HSE run on orthorhombic GaLiSe2 [Pmc2_1, #26] finished: computed minimum vertical gap between the valence and conduction bands = 2.34 eV; vs lab value: GaLiSe2 (Pna21): band gap = 3.66 eV (at 80 K, from the optical absorption edge, on a single crystal)
r²SCAN run on trigonal HgGd2O4 [P-3m1, #164] finished: maximum local magnetic moment = 6.84 μB, μ_0M_s = 0.00 T, energy change from FM to the most stable non-FM ordering = -3 meV per magnetic atom